Calculated properties

PbCdLi2 [#225], constrained to the Li2CdSb lattice | DFT-PBEsol (remark: without LO-TO splitting) | highest optical phonon frequency at Γ 296 cm^-1
cubic perovskite MoBaO3 [#221], pressure: 6 GPa | DFT-PBEsol (remark: without LO-TO splitting) | highest optical phonon frequency at Γ 607 cm^-1
Cr2ZnO4 [#141] | DFT-PBEsol (remark: without LO-TO splitting) | highest optical phonon frequency at Γ 668 cm^-1; vs lab value: Cr2ZnO4 (cubic spinel, Fd-3m): highest zone-centre phonon = 688 cm⁻¹ (single crystal, 300 K, Raman scattering)
ordered Cd0.5Hg0.5S [#156], +0.8% isotropic strain within the (10-10) plane | DFT (LDA) (remark: without LO-TO splitting) | highest optical phonon frequency at Γ 307 cm^-1